Benchmark for SiB6 (Pm-3m)

Volume: calculated: PET-OMat-S (machine-learned potential) 10.16 Å³/atom; DFT (LDA) 9.72 Å³/atom; r2SCAN+D4 9.97 Å³/atom; optB88-vdW 10.13 Å³/atom; BLYP 10.32 Å³/atom; DFT-PBEsol 9.937 Å³/atom; PBE0 9.94 Å³/atom; DFT-r2SCAN 10.06 Å³/atom; vdW-DF-cx 10.09 Å³/atom; revPBE 10.22 Å³/atom; DFT-PBE 10.08 Å³/atom; r2SCANh 10.01 Å³/atom; DFT-HSE06 9.947 Å³/atom; optB86b-vdW 10.1 Å³/atom | experiment: 10.06 Å³/atom (diffraction)
Lattice constant a: calculated: DFT-PBE 4.133 Å; AM05 4.11 Å; SCAN 4.116 Å; HSEsol 4.101 Å; vdW-DF3-opt2 4.125 Å; PBE0 4.113 Å; DFT (LDA) 4.082 Å; r2SCAN+rVV10 4.126 Å; revTPSS 4.116 Å; rVV10 4.145 Å; DFT-HSE06 4.114 Å; DFT-r2SCAN 4.13 Å; LAK 4.148 Å; DFT-PBEsol 4.112 Å | experiment: 4.13 Å (diffraction)